Computed values

compound, symmetry, system, method, remark, result, observed
ThPb, Pm-3m, -, DFT (PBEsol), -, volume 29 Å³ per atom, ThPb (I41/amd): volume = 29.15 Å³/atom (diffraction)
Ni6GaSi, P4/mmm, -, SevenNet-l3i5 (machine-learned potential), -, volume 11 Å³ per atom, -
K2TaNbO6, P4/mmm, -, HSE06@PBE, -, calculated smallest direct gap 3.636 eV, -
PbSi3Ge4, Amm2, +4.5% shear strain between [001] and [010], DFT (PBE), -, calculated band gap 0.0 eV, -
TiWS3Se, P3m1, -, PET-OMAD-S (machine-learned potential), doubtful: it includes the strain energy of another functional's geometry, formation energy -1.0 eV per atom, -
RhCo4, R-3m, +1.5% uniaxial strain along [0001], DFT (PBEsol), -, "density of states within about 0.2 eV of the Fermi level 1.277 states/eV per atom; spin polarisation near the Fermi level -43.42 %; largest spin moment on one atom 1.728 μB; energy relative to the unstrained cell 2.809 meV/atom; uniaxial stress, positive in tension 5.681 GPa", -
hcp elemental cadmium, -, -, revPBE+D3(BJ), -, volume 21 Å³ per atom, volume = 21.59 Å³/atom (diffraction)
W3MoS4Se4, Pmm2, at 1 GPa, rev-vdW-DF2, -, longest distance from S to its first shell of neighbours 2.430 Å; change in volume -2.106 %, -
Ge3SiO8, P2, +1% biaxial strain in the (001) plane, DFT (PBE), -, volume 9 Å³ per atom, -
TiSn3S4Te4, C2/m, -, DFT (r2SCAN), -, lattice constant a 12.83 Å; lattice constant b 8.563 Å; lattice constant c 7.312 Å; density 5.169 g/cm³; mean distance to the nearest neighbour 2.646 Å; β of the conventional cell 123.5 °, -
K2LiBiCl6, P4/mmm, -, DFT-LDA, -, volume 28 Å³ per atom, -
Bi2InSbTe6, R3m, -, DFT-LDA, -, volume 32 Å³ per atom, -
LuCuNI, P3m1, -, GW (G0W0@PBE), doubtful, calculated band gap 1.6 eV, -
Ta5MoN6, Pmm2, -, revTPSS, -, density of states within about 0.4 eV of the Fermi level 0.192 states/eV per atom, -
NiCu2, I4/mmm, on the lattice of PtCu2, DFT (PBEsol), doubtful, density of states within about 0.2 eV of the Fermi level 0.663 states/eV per atom, -
RuCo3NiSi10, Cm, -2% uniaxial strain along [010], DFT (r2SCAN), -, volume 13 Å³ per atom, -